Simulation summary

According to r2SCAN, Ni4Co5Mn (Pmmm, no. 47) (remark: doubtful) has a cell volume per atom of 11.0 Å³/atom.
According to HSE06, the (101) facet of Z phase (CrNbN) (11.1 Å thick) (remark: doubtful: it includes the strain energy of another functional's geometry) has a γ_surf of 3.78 J/m^2.
At the rVV10 level, W incorporated on the vanadium sublattice (W_V) in VNbS5 (P2_1/m, no. 11) (1 of 4 replaced) shows a ΔE_sub of 0.65 eV.
According to PBEsol, BaCaPdO3 (C2/c) has a formation energy per atom of -2.08 eV/atom.
At the r2SCAN level, Zn2AgY3 (101) (P4/mmm, no. 123) (6.7 Å thick) shows a D(E) averaged from about 0.2 eV below to about 0.2 eV above EF of 1.093 states/eV per atom.
At the PET-MAD-S 1.6 (machine-learned potential) level, FeB-type LaSi shows a cell volume per atom of 25.5 Å³/atom. As measured, LaSi (Pnma) has a volume of 25.16 Å³/atom (diffraction).
According to LDA, Sb substituting for Se in cubic Na3PSe4 (I-43m) (1 in 16) has a calculated widest band gap in the vicinity of the Fermi level of 0.490 eV and a calculated energy of the lowest unoccupied state relative to the highest occupied state of 0.000 eV.
According to r2SCAN, CuBaBSe3 (001) (C2/m, no. 12) (21.2 Å thick) has an E_vac − E_VBM of 4.44 eV.
At the PBEsol level, the (110) surface of Cd2SeTe (I-42d) (4.4 Å film) shows an electron affinity of 3.62 eV.
According to PBEsol, a thin (100)-oriented layer of Sn2InPdBa (film thickness ~10 Å, plane indexed on the ordered lattice, Ga replacing the outermost In atoms) has a work function φ of 3.65 eV.
At the PBEsol level, Sn2Ni3CuAu (010) (Cm, no. 8) (5.9 Å thick) shows a γ_surf of 1.26 J/m^2.
At the PBEsol+DMFT level, a neutral vanadium monovacancy (v_V) in Zn6CuV (P4/mmm, no. 123) (32-atom supercell) shows a largest screened d-shell local moment in the paramagnetic phase of 1.560 Bohr magnetons and a largest unscreened (instantaneous) d-shell local moment of 2.510 Bohr magnetons.
At the r2SCAN+SOC level, Al2Th2C3 (010) (Pnnm, no. 58) (5.8 Å thick) shows an E_vac − E_VBM of 3.32 eV.
According to PET-OMat-S (machine-learned potential), Ni12Co5Fe (010) (Cmmm, no. 65) (10.5 Å thick) has a γ_surf of 2.32 J/m^2.
According to PBEsol, Pt3W (100) (Pmmn, no. 59) (4.5 Å thick) has a γ_surf of 2.11 J/m^2.
According to HSE06, Ga incorporated on the B sublattice (Ga_B) in BSi2P (I-42d, no. 122) (1 of 10 replaced) has a calculated widest band gap in the vicinity of the Fermi level of 0.901 eV and a calculated energy of the lowest unoccupied state relative to the highest occupied state of 0.901 eV.
At the r2SCAN+SOC level, the (001) surface of ZrB12 (Fm-3m) (11.0 Å film) shows a D(E) averaged from about 0.2 eV below to about 0.2 eV above EF of 0.153 states/eV per atom.
At the r2SCAN+D3(BJ) level, a two-dimensional (2D) nanosheet of PtSSe (C2/m, no. 12) (layer count 4) shows a calculated band-gap energy of 0.63 eV.
According to HSE12s, AlZn2SrSi (I4mm, no. 107) has a calculated band-gap energy of 0.00 eV.
According to r2SCAN-L, HfZr2Se3Te2S (Cm) (remark: doubtful: it includes the strain energy of another functional's geometry) has a ΔH_mix relative to HfZr2Se3Te3 (Cm) and HfZr2Se3S3 (Cm) of 5.713 meV/atom.
At the r2SCAN level, Al4Ag3AuSr2 (P-4m2, no. 115) shows an a-axis length of 4.477 Å and a c-axis lattice parameter of 10.88 Å.
According to LDA, the (10-10) surface of FeGa2Al6 (P-62m) (18.2 Å film) (remark: doubtful: it includes the strain energy of another functional's geometry) has a γ_surf of 1.16 J/m^2.
According to PET-OMat-S (machine-learned potential), Y6CSe5 (C2/m, no. 12) has a cell volume per atom of 23.0 Å³/atom.
At the r2SCAN level, CuRu5Mo2 (Amm2, no. 38) shows a D(E) averaged from about 0.4 eV below to about 0.4 eV above EF of 0.749 states/eV per atom.
At the r2SCAN level, a neutral Zn monovacancy (V_Zn) (site 1 of 5) in ordered Mg0.25Cd0.125Zn0.625O (P3m1, no. 156) (64-atom supercell) shows a total spin magnetic moment of the cell of 2 Bohr magnetons and a largest on-site spin moment of 0.492 Bohr magnetons.
At the MACE-MPA-0 (machine-learned potential) level, the (010) surface of alpha-PbO2 (Pbcn) (5.9 Å film) shows a γ_surf of 0.82 J/m^2.
According to r2SCAN, a thin (100)-oriented layer of CuHfSi2 (thickness ~7 Å, Ag replacing the outermost Cu atoms) has a work function φ of 4.52 eV.
At the r2SCAN level, Cu7Ni2 (10-10) (P-31m, no. 162) (3.7 Å thick) shows a total magnetic moment per atom of 0.14 μ_B/atom.
According to PBEsol, Fe9Se4S4 (I4/mmm) (remark: doubtful: the cell and its end members may not have kept one structure) has a ΔH_mix relative to Fe9Se8 (Fm-3m) and Fe9S8 (Fm-3m) of 9.128 meV/atom.
At the r2SCAN+D3(BJ)-ATM level, AlCuIrTi (F-43m, no. 216) shows a formation energy per atom of -0.73 eV/atom.
At the r2SCAN+SOC level, AuPtHf2 (100) (P2_1/m, no. 11) (10.2 Å thick) (remark: doubtful: it includes the strain energy of another functional's geometry) shows a γ_surf of 1.75 J/m^2.
According to PBEsol, Hf4Zr8Ag3Au (I4/mmm) has a calculated band-gap energy of 0.00 eV.